Calculated properties

According to HSE06@PBE, ordered Sn<sub>0.5</sub>Ge<sub>0.5</sub>S in Pmn2<sub>1</sub>, No. 31 (+4.5% [001]/[010] shear strain) has a calculated electronic band gap of 1.13 eV.
At the GW (G0W0@PBE) level, PtS<sub>4</sub>Zr in P2/m, No. 10 (-4.5% (100) biaxial strain, out-of-plane dimension fixed) (remark: doubtful: the step to a band edge, which was taken from another method's bands, may not hold here) shows a calculated E<sub>g</sub>^dir of 0.903 eV.
According to r2SCAN meta-GGA, ordered AlSb<sub>0.5</sub>As<sub>0.5</sub> in P-4m2, No. 115 has a directional harmonic mean hole mass ⟨1/m<sub>h</sub>*⟩⁻¹ of 0.221 mₑ.
At the DFT (PBEsol) level, KLaO<sub>6</sub>Zr<sub>2</sub> in Pmm2, No. 25 (pressurized to 4 GPa) shows a lattice constant a of 4.050 Å, a b-axis lattice constant of 8.231 Å, a unit-cell edge length c of 4.074 Å, a mass density of 5.581 g/cm^3, a mean NN distance of 2.166 Å and a shortest K–X distance (X in the first shell) of 2.833 Å.
According to DFT (PBEsol), MoSi<sub>6</sub>W<sub>2</sub> in C222, No. 21 (+2.4% (100) biaxial strain) has an average volume per atom of 13.8 Å^3/atom.
At the HSE06@PBE level, CaF<sub>4</sub>Sn in P4/nmm, No. 129 shows a calculated E<sub>g</sub>^dir of 4.549 eV.
According to MACE-MPA-0 (machine-learned potential), ScPb2NbO6 in Pmm2 (-3% biaxial strain in the (010) plane) has an elastic strain energy of 16.30 meV per atom and an avg. in-plane stress (+ = tension) of -6.480 GPa.
At the DFT (PBEsol) level, GeInScTe<sub>4</sub> in I-4m2, No. 119 shows an average volume per atom of 28.8 Å^3/atom.
Measurements on unstrained BaTiO3 (Pm-3m) find a band gap of 3.41 eV (thermal gap from high-temperature equilibrium conductivity (above 600 C), conductivity minimum vs PO2). According to GW (G0W0@LDA), cubic BaTiO3 in Pm-3m (+3.6% shear strain between [001] and [110]) has a calculated E<sub>g</sub>^dir of 3.017 eV.
At the DFT (PBE) level, FeNi<sub>6</sub>Pt in P4/mmm, No. 123 shows a magnetic moment of 0.86 μ_B/atom.
According to DFT-LDA, AlBiO<sub>6</sub>Ru<sub>2</sub> in R3, No. 146 has a density of states within about 0.2 eV of the Fermi energy of 0.855 states/eV per atom.
According to DFT-LDA, CuPtSn<sub>2</sub> in Pnnm, No. 58 (+3% (001) biaxial strain, out-of-plane dimension fixed) has a density of states within about 0.2 eV of the Fermi energy of 0.416 states/eV per atom.
At the PET-OMat-S (machine-learned potential) level, Ga<sub>8</sub>KSc in C2/m, No. 12 (remark: without LO-TO splitting) shows a highest optical phonon frequency at Γ of 219 cm^-1.
In experiments on unstrained Cu2ZnSnSe4 (tetragonal, I-4), the band gap is 1.0 eV. At the mBJ level, stannite copper zinc tin selenide (-3% uniaxial deformation along [001]) shows a calculated E<sub>g</sub>^dir of 0.193 eV.
Measurements on LaH2 (Fm-3m) find a formation enthalpy of -207.5 kJ/mol. At the DFT (PBEsol) level, cubic lanthanum dihydride (CaF2-type starting structure) shows a ΔH<sub>f</sub> of -0.68 eV per atom.
According to PET-OMat-S (machine-learned potential), VMn3O8 in C2/m has a bulk modulus of 182 GPa.
According to LAK, InN<sub>6</sub>Sc<sub>4</sub>Y in Cm, No. 8 (+1% (100) biaxial strain) has a calculated E<sub>g</sub>^dir of 1.202 eV.
According to r2SCAN meta-GGA, Bi<sub>4</sub>GdLa<sub>3</sub>Pt<sub>4</sub> in P-43m, No. 215 (ε = +1.5% along [001], all other strain components zero) has a max. atomic spin moment m<sub>s</sub> of 6.827 Bohr magnetons.
In experiments on unstrained GaAs (cubic, F-43m), the band gap is 1.42 eV (direct). At the HSE06 hybrid DFT level, gallium monoarsenide in P6<sub>3</sub>mc, No. 186 (lattice fixed to that of GaP) shows a calculated E<sub>g</sub>^dir of 1.822 eV.
At the DFT (PBE) level, B2 NiGa in Pm-3m shows a density of states within about 0.2 eV of the Fermi energy of 0.425 states/eV per atom and a ⟨v<sub>F</sub>⟩ of 7.355 10⁵ m/s.
According to DFT (PBE), Ge<sub>2</sub>SbV in R3m, No. 160 has a density of states within about 0.2 eV of the Fermi energy of 0.842 states/eV per atom and a ⟨v<sub>F</sub>⟩ of 2.386 10⁵ m/s.
At the HSE06+D3(BJ) level, a sheet of ordered BiSbSe<sub>0.5</sub>Te<sub>2.5</sub> (uniaxial strain of +3% parallel to the shortest primitive vector, no Poisson relaxation) shows an electron affinity of 4.61 eV.
Experiment gives unstrained ZnO (P63mc) a band gap of 3.35 eV (300 K). At the GW (G0W0@PBE) level, B4 zinc monoxide (-3% (0001) biaxial strain) shows a calculated electronic band gap of 1.92 eV.
At the r2SCAN meta-GGA level, a sheet of Se<sub>4</sub>SnV (+1.6% in-plane biaxial strain) shows a density of states within about 0.2 eV of the Fermi energy of 0.359 states/eV per atom.